First-principles data

compound	symmetry	case	theory	remark	result	measured
rhombohedral CsO2Tl	R-3m, no. 166	(0001)-plane biaxial strain: -2.25%, cell clamped out of plane	r2SCAN meta-GGA	-	E(ε) − E(0) 12.77 meV atom⁻¹; mean in-plane stress (negative in compression) -5.244 GPa	-
monoclinic O4TeZn	P2/c, no. 13	(010) biaxial strain, ε = +2.4%	r2SCAN meta-GGA	without LO-TO splitting	highest Γ-point phonon frequency 761 cm⁻¹	-
orthorhombic ordered Fe2Sb0.5As0.5	Imma, no. 74	-	DFT-LDA	-	net magnetization 1.46 μB per atom	-
wurtzite ZnO	P63mc	+1.6% biaxial strain in the (10-10) plane	AM05	-	theoretical E_g 0.92 eV	unstrained ZnO (P63mc): band gap 3.2 eV (bulk)
RbScS2	P-3m1	-	RS-DDH	-	theoretical minimum direct band gap 3.431 eV	-
Ag2Sc2S3Se	C2	-	r2SCAN meta-GGA	-	a-axis lattice constant 13.07 Å; unit-cell parameter b 5.863 Å; lattice constant c 5.821 Å; D_calc 3.994 g cm⁻³; mean distance to the closest neighbouring atom 2.489 Å; β (conventional cell) 116.3 °	-
tetragonal BeGe2P4Pb	I-4, no. 82	-	DFT-LDA	-	D(E) averaged from about 0.2 eV below to about 0.2 eV above E_F 0.484 states/eV per atom	-
tetragonal CdLi2Se4Si	I-42m, no. 121	-	GGA-PBEsol	-	Θ_D (elastic) 218.5 K	-
orthorhombic As3GaIn4N2	Imm2, no. 44	-	PET-OMat-S (machine-learned potential)	-	B_0 69 GPa	-
ε-indium monoselenide	-	sheared by +1.12% between the [1-100] and [0001] axes	HSE06+D3	-	theoretical E_g 1.23 eV	unstrained InSe (P-6m2): band gap 1.31 eV (4 K, near-band-edge photoluminescence peak)
CeLiGe	P63/mmc	-	PET-OMat-S (machine-learned potential)	-	E_f -0.56 eV per atom	-
tetragonal Fr2H3Na	I4/mmm, no. 139	-	LDA+SOC	-	mean atomic volume 24.0 Å³/atom	-
hexagonal Cd2Mg3Sr	P6/mmm, no. 191	-	GGA-PBEsol	-	D(E) averaged from about 0.2 eV below to about 0.2 eV above E_F 0.532 states/eV per atom; G_H 19.45 GPa; isotropic Young's modulus in the Voigt–Reuss–Hill (VRH) scheme 49.70 GPa; c11 54.28 GPa; c12 27.84 GPa; c13 22.99 GPa	-
NbVW	I4mm	-	RPA@r2SCAN	-	E_f 0.01 eV per atom	-
GaN	R3m	at 2.5 GPa	r2SCAN meta-GGA	-	mean atomic volume 11.2 Å³/atom	GaN (P63mc) at ambient pressure: volume 11.52 Å³/atom (diffraction)
Ni2AlSi	Fm-3m	-	r2SCAN meta-GGA	-	D_calc 6.415 g cm⁻³; mean distance to the closest neighbouring atom 2.438 Å; a-axis lattice constant 5.631 Å; mean Ni-site bond distance (CN = 8) 2.438 Å	-
tetragonal CuRh2W	I4/mmm, no. 139	-	PET-OMat-S (machine-learned potential)	-	G_H 107.3 GPa; isotropic Young's modulus in the Voigt–Reuss–Hill (VRH) scheme 281.6 GPa; c11 324.6 GPa; c12 195.5 GPa; c13 208.1 GPa; c33 380.3 GPa	-
orthorhombic Al2As3B	Imm2, no. 44	-	PBEsol+D3	-	mean atomic volume 19.3 Å³/atom	-
tetragonal Ca2Ge2NiRh	P-4m2, no. 115	-	r2SCAN+rVV10	-	theoretical E_g 0.00 eV	-
triclinic Ba4Ge2S7Se	P1, no. 1	-	GAM	-	E_f -1.31 eV per atom	-
CsLiGeF6	P312	-	GGA-PBEsol	-	c33 49.50 GPa; c44 12.30 GPa; Hill-averaged Poisson ratio 0.302; aggregate compressional wave velocity V_P 3.439 km s⁻¹; polycrystalline transverse sound velocity 1.830 km s⁻¹; Θ_D (elastic) 237.7 K	-
trigonal O8SrTiV2	P-3m1, no. 164	-	r2SCAN0	-	mean atomic volume 14.3 Å³/atom	-
BaSrCa4La2Ni2	I4/mmm	-	HSE06 hybrid DFT	-	theoretical E_g 0.00 eV	-
tetragonal AuMgRuZr	P4mm, no. 99	-	r2SCAN meta-GGA	-	D_calc 9.772 g cm⁻³; mean distance to the closest neighbouring atom 2.762 Å; a-axis lattice constant 3.273 Å; lattice constant c 6.559 Å; mean Au-site bond distance (CN = 14) 3.064 Å	-